Calculated properties

* Ca7PdF16 (space group R-3m): PBE0 atomic volume 13.6 Å3/atom
* Ti3AlN (space group Cmcm), (130) surface: DFT (r2SCAN) E_surf 2.08 J m-2
* La3GaC (space group Pm-3m): DFT (r2SCAN) magnetization M 0.00 Bohr magnetons per atom
* ordered In1.5Al0.5O3 (space group R-3), hydrogen interstitial (H_i): the study of a defect (r²SCAN, against HSE06's band edges) defect formation energy at mid-gap under the most favorable growth conditions 0.08 eV
* LaWN3 (space group C2/c): hybrid DFT (HSE06) theoretical electronic band gap 3.41 eV; vs expt.: LaWN3 (R3c): band gap 1.2 eV (powder)
* Hf5BN4 (space group Cmcm): DFT (r2SCAN) surface energy of the most stable facet and termination 1.47 J m-2, work function Φ for the most stable facet and termination 1.81 eV
* Ge32PoSe31 (space group Pm-3m): DFT (r2SCAN) formation energy from the elements -0.12 eV/atom
* YFeSi2 (space group P21/m), (111) surface: DFT (r2SCAN) E_surf 1.33 J m-2